First-principles data

## monoclinic MoOF$_{4}$ (P2$_{1}$/c, #14)
r2SCAN+rVV10 results
formation enthalpy: -2.63 eV per atom
measured: formation enthalpy = -1380 kJ/mol, or -2.384 eV/atom (alkaline hydrolysis calorimetry)

## rhombohedral Au$_{2}$Zr$_{4}$C$_{3}$ (R$\bar{3}$m, #166)
r2SCAN meta-GGA results
formation enthalpy: -0.85 eV per atom